{"formula": "AgScSe2", "sg": "P-421m", "xc": "HSE06", "calculated band gap [eV]": 1.37}
{"formula": "Ba4Sb2ICl", "sg": "R-3m, #166", "xc": "HSE06", "calculated band gap [eV]": 1.48}
{"formula": "KNa2Nb3O9", "sg": "P3c1, #158", "xc": "HSE06", "calculated band gap [eV]": 3.93}
{"formula": "Cs2Cd(SeO3)2", "sg": "R-3m, #166", "xc": "HSE06", "calculated band gap [eV]": 5.32}
{"formula": "As4O7", "sg": "R-3m, #166", "xc": "HSE06", "calculated band gap [eV]": 5.16}
{"formula": "CsZr2(PO4)3 (cesium zirconium phosphate)", "sg": "R-3c, #167", "xc": "r²SCAN+rVV10", "calculated band gap [eV]": 5.24}
{"formula": "CaCu2O2", "sg": "I41/amd", "xc": "HSE06", "calculated band gap [eV]": 2.75}
{"formula": "KNaAg2Cl4", "sg": "Cmmm, #65", "xc": "r2SCAN", "calculated band gap [eV]": 1.97}
{"formula": "RbAu (rubidium auride)", "sg": "P2_12_12_1, #19", "xc": "HSE06", "calculated band gap [eV]": 0.61}
{"formula": "Ba3Au2O6", "sg": "C2/m, #12", "xc": "HSE06", "calculated band gap [eV]": 3.06}
{"formula": "RbBr3 (rubidium tribromide)", "sg": "Cmcm, #63", "xc": "DD-r²SCANH with spin-orbit coupling", "calculated band gap [eV]": 3.95}
{"formula": "GeTe (germanium telluride)", "sg": "P6_3mc, #186", "experiment": "GeTe (distorted rock salt, R3m): band gap 0.6 eV", "xc": "HSE06+D3", "calculated band gap [eV]": 0.69}
{"formula": "HgCdSiSe4", "sg": "I-4, #82", "xc": "DD-r²SCANH with spin-orbit coupling", "calculated band gap [eV]": 2.20}
{"formula": "wollastonite (calcium metasilicate)", "sg": "P-1, #2", "xc": "HSE06", "calculated band gap [eV]": 6.65}
{"formula": "Ca2BeN2", "sg": "I4/mmm", "xc": "evGW0", "calculated band gap [eV]": 2.41}
{"formula": "ZrGe (zirconium monogermanide)", "sg": "Fm-3m, #225", "experiment": "ZrGe (Pnma): band gap 0 eV (metallic, no gap)", "xc": "r²SCAN+rVV10", "calculated band gap [eV]": 0.00}
{"formula": "NaNbWO6", "sg": "R3, #146", "xc": "HSE06", "calculated band gap [eV]": 3.74}
{"formula": "CaCuSi", "sg": "P6_3/mmc, #194", "xc": "r2SCAN", "calculated band gap [eV]": 0.00}
{"formula": "Lu(NO2)Cl2", "sg": "P-1", "xc": "HSE06", "calculated band gap [eV]": 4.18}
{"formula": "KSeO2F", "sg": "Cc", "xc": "r²SCANh", "calculated band gap [eV]": 4.36}
{"formula": "CsScW2O8", "sg": "P-3m1", "xc": "r²SCAN+rVV10", "calculated band gap [eV]": 4.63}
{"formula": "CsHgScTe3", "sg": "Cmcm, #63", "xc": "r2SCAN", "calculated band gap [eV]": 1.08}
{"formula": "CsSb(CO3)F2", "sg": "P1, #1", "xc": "GW (G0W0 from r²SCAN)", "calculated band gap [eV]": 7.21}
{"formula": "TlScO2", "sg": "R-3m, #166", "xc": "HSE06", "calculated band gap [eV]": 1.44}